Ba2ZrTiO6 (P4mm) (started as P4mm) was studied in DFT (PBE) (remark: without LO-TO splitting), where its highest-frequency Γ mode without LO–TO splitting equals 725 1/cm.

trigonal In3AlGa2P6 (P31m, trigonal) (biaxial ε_∥ = -2%, (0001) plane) was studied in DFT (PBEsol) (remark: without LO-TO splitting), where its highest-frequency Γ mode without LO–TO splitting equals 419 1/cm.

Within SevenNet-l3i5 (machine-learned potential), cubic Fe2RuGa (Fm-3m, cubic) (remark: without LO-TO splitting) is found to have a highest-frequency Γ mode without LO–TO splitting of 164 1/cm.

monoclinic AgCuAl3 (P2/m, monoclinic) was studied in PET-OMat-S (machine-learned potential) (remark: without LO-TO splitting), where its highest-frequency Γ mode without LO–TO splitting equals 323 1/cm.

SnSi2Ge3 (P3m1) (-1% uniaxial strain along [0001]) was studied in DFT-LDA (remark: without LO-TO splitting), where its highest-frequency Γ mode without LO–TO splitting equals 397 1/cm.

Within revPBE, orthorhombic FePI (Pmn21, orthorhombic) (+1% strain applied along the [010] axis) (remark: without LO-TO splitting) is found to have a highest-frequency Γ mode without LO–TO splitting of 390 1/cm.

Within DFT (PBE), SnGeO4 (Cmmm) (+1.5% uniaxial strain along [001]) (remark: without LO-TO splitting) is found to have a highest-frequency Γ mode without LO–TO splitting of 729 1/cm.

Within r2SCAN meta-GGA, TiAu2 (I4/mmm) (+0.8% biaxial strain in the (001) plane) (remark: without LO-TO splitting) is found to have a highest-frequency Γ mode without LO–TO splitting of 222 1/cm.

anti-CdCl2-type Cs2O (R-3m, rhombohedral) (biaxial ε_∥ = -0.75%, (0001) plane) was studied in DFT (PBEsol) (remark: without LO-TO splitting), where its highest-frequency Γ mode without LO–TO splitting equals 292 1/cm.

trigonal Zn2SSe (P3m1, trigonal) (biaxial ε_∥ = -0.75%, (0001) plane) was studied in DFT-LDA (remark: without LO-TO splitting), where its highest-frequency Γ mode without LO–TO splitting equals 315 1/cm.

2H-CuInO2 (biaxial ε_∥ = -1.2%, (0001) plane) was studied in DFT-LDA (remark: without LO-TO splitting), where its highest-frequency Γ mode without LO–TO splitting equals 741 1/cm. As measured, unstrained CuInO2 (3-layer polytype, R-3m) has a highest zone-centre phonon of 678 cm⁻¹ (powder, Raman).

Within PET-OMat-S (machine-learned potential), orthorhombic LaF3 (Pnma, orthorhombic) (+0.5% strain applied along the [100] axis) (remark: without LO-TO splitting) is found to have a highest-frequency Γ mode without LO–TO splitting of 434 1/cm.